DFT results

EAM (force field) run on AlFe5Ti6 [Immm] finished: V/N = 15 Å3/atom
r2SCAN run on N2PbSiSn4 [P2/m] finished: V/N = 20 Å3/atom
PET-MAD-S 1.6 (machine-learned potential) run on MoSi4Ti3 [Pmmm], -3% biaxial strain in the (001) plane finished: V/N = 14 Å3/atom
r2SCAN run on Li2ZnSnS4 [Pc] finished: V/N = 21 Å3/atom
r2SCAN+rVV10 run on AuPdSb2 [P-3m1], at 2 GPa finished: V/N = 22 Å3/atom
BLYP+D3 run on Lu2Si2S7 [C2/m] finished: V/N = 24 Å3/atom
HSE06 run on Ga7N4P2Sb [R3m] finished: V/N = 16 Å3/atom
rev-vdW-DF2 run on TiSe2 [P63mc] finished: V/N = 22 Å3/atom [experimental value: TiSe2 (P-3m1): volume = 21.60 Å³/atom (diffraction)]
r2SCAN run on AgNi2Pt2Ru3 [Pmm2] finished: V/N = 14 Å3/atom
PBEsol run on CuGa3NiPdY3 [P-6] finished: V/N = 18 Å3/atom
LDA run on B3Re [R-3m] finished: V/N = 9 Å3/atom
PBEsol run on BHf4P3 [Pm-3m], at 1.5 GPa finished: V/N = 16 Å3/atom
HSE06 run on BaO5PbZr [C2/c] finished: V/N = 17 Å3/atom
LDA run on Au3Ta5 [P4/mmm] finished: V/N = 17 Å3/atom
PBEsol run on Hf7N4Ta [P3m1] finished: V/N = 15 Å3/atom
r2SCAN run on AlNbTi2 [P4/mmm] finished: V/N = 17 Å3/atom
PBEsol run on Fe6GeMn [P4/mmm] finished: V/N = 11 Å3/atom
PBEsol run on ordered Hg0.5Zn0.5Se [P6_3mc] finished: V/N = 26 Å3/atom
PET-OMat-S (machine-learned potential) run on N3NbTaTi [P3m1] finished: V/N = 11 Å3/atom
PET-OMat-S (machine-learned potential) run on AuLaSb2Zn [P3m1] finished: V/N = 28 Å3/atom
MACE-MPA-0 (machine-learned potential) run on CaCu2O3 [Pmmn], -1% biaxial strain in the (001) plane finished: V/N = 13 Å3/atom
SevenNet-0 (machine-learned potential) run on MgMnRu2 [R-3m] finished: V/N = 14 Å3/atom
r2SCAN run on CaGeHg [P6_3mc] finished: V/N = 23 Å3/atom
PET-OMat-S (machine-learned potential) run on Ag6CoNi [Cmmm] finished: V/N = 16 Å3/atom